DFT results

Calculations on AlB2-type scandium diboride (No. 191) with GGA-PBEsol yield a DOS near E_F (about ±0.2 eV) of 0.307 states/eV per atom and an average band velocity magnitude at E_F of 6.103 10⁵ m/s.
Calculations on EuAl2Si2 (No. 164) with DFT-LDA (remark: doubtful) yield a DOS near E_F (about ±0.2 eV) of 0.633 states/eV per atom and a spin polarization near E_F of 74.60 %.
With DFT-LDA, we obtain for Au7Cu (C2/m) (+2% biaxial strain in the (100) plane) (remark: doubtful: the k-mesh, or the interpolation on it, may be too coarse) a DOS near E_F (about ±0.2 eV) of 0.261 states/eV per atom.
When FePt3 (Pm-3m) is measured, the ordered moment is 3.3 μB (for Fe, neutron diffraction). With r²SCAN, we obtain for L12 FePt3 (Pm-3m) (remark: not the ground state) a DOS near E_F (about ±0.2 eV) of 0.739 states/eV per atom, an average band velocity magnitude at E_F of 4.334 10⁵ m/s, a spin polarization near E_F of -24.55 % and a max. atomic spin moment m_s of 3.478 Bohr magnetons.
With DFT-LDA, we obtain for AgNiAl2 (Pmm2) (at 16 GPa) a DOS near E_F (about ±0.2 eV) of 0.359 states/eV per atom and an average band velocity magnitude at E_F of 6.730 10⁵ m/s.
With LAK, we obtain for SnPb2SiGe4 (No. 38) (+1.5% (010) biaxial strain) (remark: doubtful: the average over energy may be far from the value at the Fermi level itself, and can even change the other way) a DOS near E_F (about ±0.2 eV) of 0.068 states/eV per atom.
Calculations on WZrSSe3 (No. 156) (at the lattice parameters of WMoSSe3) with PBE+D3(BJ) yield a DOS near E_F (about ±0.2 eV) of 0.408 states/eV per atom.
Calculations on LiCo2GaO4 (No. 12) (+1% (001) biaxial strain) with GGA-PBEsol (remark: doubtful) yield a DOS near E_F (about ±0.2 eV) of 0.085 states/eV per atom.
Calculations on Fe2CoPd (No. 123) with r²SCAN (remark: doubtful: it relaxed to a cell whose proportions differ from the given one's by over 8%) yield a DOS near E_F (about ±0.2 eV) of 0.798 states/eV per atom, an average band velocity magnitude at E_F of 3.566 10⁵ m/s, a spin polarization near E_F of -68.18 % and a max. atomic spin moment m_s of 3.162 Bohr magnetons.
With GGA-PBEsol, we obtain for TaRuCo2 (No. 123) a DOS near E_F (about ±0.2 eV) of 1.073 states/eV per atom and an average band velocity magnitude at E_F of 3.126 10⁵ m/s.
Calculations on LaMnAu2 (No. 123) with GGA-PBEsol yield a DOS near E_F (about ±0.2 eV) of 0.652 states/eV per atom, an average band velocity magnitude at E_F of 4.425 10⁵ m/s, a spin polarization near E_F of -23.23 % and a max. atomic spin moment m_s of 3.921 Bohr magnetons.
Calculations on LaGaAs (No. 119) (-3% (100) biaxial strain, out-of-plane dimension fixed) with PBE+D3(BJ) yield a DOS near E_F (about ±0.2 eV) of 0.270 states/eV per atom, an E_strain of 23.00 meV/atom and an avg. in-plane stress (+ = tension) of -5.734 GPa.
With GGA-PBEsol, we obtain for NbAlN2 (No. 156) (at the lattice parameters of NbVN2) a DOS near E_F (about ±0.2 eV) of 0.507 states/eV per atom and an average band velocity magnitude at E_F of 2.939 10⁵ m/s.
With GGA-PBE, we obtain for Sb2MnFeO6 (No. 146) (remark: not the ground state) a DOS near E_F (about ±0.2 eV) of 0.465 states/eV per atom, a spin polarization near E_F of -85.30 % and a max. atomic spin moment m_s of 3.533 Bohr magnetons.
Calculations on ordered Ge2.5Si0.5C (No. 160) (-2% (0001) biaxial strain) with AM05 yield a DOS near E_F (about ±0.2 eV) of 0.139 states/eV per atom, an E_strain of 7.525 meV/atom and an avg. in-plane stress (+ = tension) of -3.711 GPa.
With GGA-PBE, we obtain for PtCuGe2 (No. 58) a DOS near E_F (about ±0.2 eV) of 0.331 states/eV per atom.
Calculations on TiWSi4 (No. 38) with DFT-LDA yield a DOS near E_F (about ±0.2 eV) of 0.573 states/eV per atom.
Calculations on Te (tellurium) (No. 221) (+2% (001) biaxial strain) with GGA-PBE yield a DOS near E_F (about ±0.2 eV) of 0.601 states/eV per atom, an average band velocity magnitude at E_F of 14.67 10⁵ m/s and an avg. in-plane stress (+ = tension) of 1.999 GPa.
Calculations on Hf2CoNi2Si4 (No. 44) with GGA-PBE yield a DOS near E_F (about ±0.2 eV) of 0.679 states/eV per atom.
Calculations on body-centered cubic tantalum with PW91 yield a DOS near E_F (about ±0.2 eV) of 1.363 states/eV per atom and an average band velocity magnitude at E_F of 5.852 10⁵ m/s.
Calculations on Ti3WIrCu5 (No. 38) (at 4 gigapascals) with r²SCAN yield a DOS near E_F (about ±0.2 eV) of 0.624 states/eV per atom.
Calculations on Pb2SbNbO6 (P4/mmm) with GGA-PBE yield a DOS near E_F (about ±0.2 eV) of 0.222 states/eV per atom.
Calculations on AuBi3 (No. 123) with GGA-PBEsol yield a DOS near E_F (about ±0.2 eV) of 0.473 states/eV per atom and an average band velocity magnitude at E_F of 10.82 10⁵ m/s.
Calculations on HfMoCN (No. 156) with DFT-LDA yield a DOS near E_F (about ±0.2 eV) of 0.336 states/eV per atom and an average band velocity magnitude at E_F of 3.692 10⁵ m/s.
Calculations on Ru3Si (No. 225) (at the lattice parameters of Fe3Si) with revPBE yield a DOS near E_F (about ±0.2 eV) of 1.267 states/eV per atom and an average band velocity magnitude at E_F of 2.582 10⁵ m/s.
Calculations on WC (tungsten carbide) (No. 186) (-1% (0001) biaxial strain) with r²SCAN yield a DOS near E_F (about ±0.2 eV) of 0.397 states/eV per atom, an E_strain of 1.768 meV/atom and an avg. in-plane stress (+ = tension) of -2.266 GPa.
With revPBE, we obtain for BaCaNb2O6 (No. 123) (-0.75% (110) biaxial strain) (remark: doubtful) a DOS near E_F (about ±0.2 eV) of 0.242 states/eV per atom.
Calculations on Ti3V2N5 (No. 166) (uniaxially strained by +3% along [0001], zero transverse strain) with r²SCAN (remark: doubtful) yield a DOS near E_F (about ±0.2 eV) of 0.510 states/eV per atom and an E_strain of 12.92 meV/atom.
Calculations on AlNiZn (No. 74) (at 3 gigapascals) with GGA-PBEsol yield a DOS near E_F (about ±0.2 eV) of 0.319 states/eV per atom.
Calculations on AlB2 (aluminum diboride) (No. 191) (-4.5% (0001) biaxial strain, out-of-plane dimension fixed) with GGA-PBE yield a DOS near E_F (about ±0.2 eV) of 0.123 states/eV per atom, an E_strain of 75.10 meV/atom and an avg. in-plane stress (+ = tension) of -34.20 GPa.
Experiment gives Co (cubic close-packed (fcc), nanocrystalline, Fm-3m) an ordered moment of 1.8 μB (film, 21.6 nm, for Co, 300 K, SQUID magnetometry). Calculations on face-centered cubic cobalt with WC yield a DOS near E_F (about ±0.2 eV) of 1.197 states/eV per atom, an average band velocity magnitude at E_F of 3.694 10⁵ m/s, a spin polarization near E_F of -73.59 % and a max. atomic spin moment m_s of 1.722 Bohr magnetons.
Calculations on Ni3Sn (No. 59) with rSCAN (remark: doubtful) yield a DOS near E_F (about ±0.2 eV) of 0.597 states/eV per atom.